AlCa₂Hg [P4/mmm] by r²SCAN => volume 26 Å³/atom
ZnAl2SiP4 [I-42m] by r2SCAN+rVV10 => volume 20 Å³/atom
BeLiN [P2₁/c] by r2SCAN+rVV10 => volume 8 Å³/atom; vs measured: volume 8.58 Å³/atom (diffraction)
Cd₃Nb [Pm3̄m] by r²SCAN => volume 19 Å³/atom; vs measured: volume 18.72 Å³/atom (diffraction)
KS₂Sb [C2/c] by GGA-PBE => volume 31 Å³/atom
CsCl-type PdY by r²SCAN => volume 21 Å³/atom
TaCrH3 [P4/nmm], no spin by r²SCAN => volume 7 Å³/atom
Mn2NH [P4/mmm] by r²SCAN => volume 9 Å³/atom
F₃NO₃Pb₂ [Cm] by r2SCAN+rVV10 => volume 15 Å³/atom
Hg₂O₄S [P2/c] by r2SCAN+rVV10 => volume 16 Å³/atom; vs measured: volume 16.61 Å³/atom (diffraction)
HfN₂Sc [I4₁/amd] by GGA-PBEsol => volume 11 Å³/atom
O₁₂P₃Ti₂Tl [R3̄c] by r2SCAN+rVV10 => volume 13 Å³/atom
LiAlBr4 [I-4] by r²SCAN => volume 32 Å³/atom
AsHMgSr [P3m1] by HSE => volume 20 Å³/atom
BiDyRh₂ [Fm3̄m] by r²SCAN => volume 19 Å³/atom
F₃N₃O₂Zr₄ [P1] by r2SCAN+D4 => volume 12 Å³/atom
Ir₃Mg₂Zn [P6₃/mmc] by r²SCAN => volume 16 Å³/atom
SrAgI [P-3m1] by r2SCAN+rVV10 => volume 36 Å³/atom
In₂LiTi₃ [P4/mmm] by r²SCAN => volume 19 Å³/atom
HgI [R3̄m] by HSE06+D3 => volume 39 Å³/atom; vs measured: HgI (I4/mmm): volume 34.92 Å³/atom (150 K, diffraction)
AuH₂LiO₂ [Ibam] by r2SCAN+D4 => volume 11 Å³/atom
Cd₂La [Imma] by r²SCAN => volume 27 Å³/atom
HfLaN₂ [R3̄m] by r2SCAN+rVV10 => volume 14 Å³/atom
CdXe₃ [P6₃/mmc] by r2SCAN+rVV10 => volume 54 Å³/atom
InLi₂S₄Sb [P2/c] by r²SCAN => volume 20 Å³/atom
GaLaZn₃ [I4mm] by GGA-PBEsol => volume 19 Å³/atom
AlTi₂ [I4/mmm] by r2SCANh => volume 16 Å³/atom
Sr2AgS2I2 [I4/mmm] by r2SCAN+rVV10 => volume 29 Å³/atom
F₆Hg₃O₂Si [P3̄m1] by r2SCAN+D4 => volume 16 Å³/atom
BiPd₃S₂Tl [R3̄m] by r²SCAN => volume 20 Å³/atom
Tl4BaV2O8 [P42/mnm] by r²SCAN => volume 20 Å³/atom
CdLiSn₄ [P4/mmm] by r²SCAN => volume 25 Å³/atom